DFT results

1. beta-iron monoboride [No. 62], ε_biax = -1.6% in the (001) plane: DFT-PBEsol density of states within about 0.2 eV of the Fermi level 0.785 states/eV per atom, spin polarisation near the Fermi level -75.65 %, largest spin moment on one atom 1.160 μB, energy relative to the unstrained cell 7.094 meV/atom, mean in-plane stress, positive in tension -8.839 GPa [experiment: unstrained FeB (Pnma): ordered moment = 1.1 μB (for Fe, 4 K, magnetisation)]
2. ordered Mg0.5Zn0.5Se [No. 123]: WC (remark: doubtful) density of states within about 0.2 eV of the Fermi level 0.149 states/eV per atom
3. PdCu5 [C2/m], +1.6% biaxial strain in the (010) plane, other dimensions held: DFT-PBEsol density of states within about 0.2 eV of the Fermi level 0.324 states/eV per atom
4. La2FeAlO6 [No. 123], at 3 GPa: RPBE density of states within about 0.2 eV of the Fermi level 0.279 states/eV per atom, spin polarisation near the Fermi level -55.27 %
5. NiSi [Pmmn], +2.4% uniaxial strain along [010], other dimensions held: DFT-PBEsol density of states within about 0.2 eV of the Fermi level 0.282 states/eV per atom, mean Fermi velocity 5.704 10⁵ m/s, energy relative to the unstrained cell 4.863 meV/atom, uniaxial stress, positive in tension 5.886 GPa
6. B2 InRh: PW91 density of states within about 0.2 eV of the Fermi level 0.586 states/eV per atom, mean Fermi velocity 3.771 10⁵ m/s
7. Ta2Br [No. 12]: DFT-r2SCAN density of states within about 0.2 eV of the Fermi level 0.733 states/eV per atom, mean Fermi velocity 3.829 10⁵ m/s
8. AgTiCo6C2 [No. 123]: DFT-PBE density of states within about 0.2 eV of the Fermi level 0.765 states/eV per atom, spin polarisation near the Fermi level -54.85 %, largest spin moment on one atom 0.985 μB
9. FeCoPt2 [I-4m2], on the lattice of FeCoNi2: DFT-PBEsol density of states within about 0.2 eV of the Fermi level 1.162 states/eV per atom, mean Fermi velocity 2.736 10⁵ m/s, spin polarisation near the Fermi level 6.05 %, largest spin moment on one atom 2.294 μB
10. ordered W0.5Mo0.5O3 [No. 123], at 8 GPa: vdW-DF-cx density of states within about 0.2 eV of the Fermi level 0.099 states/eV per atom
11. CoGe3Ni2Si3 [No. 119]: DFT-r2SCAN density of states within about 0.2 eV of the Fermi level 0.195 states/eV per atom
12. WAl [No. 74]: DFT-PBE density of states within about 0.2 eV of the Fermi level 0.568 states/eV per atom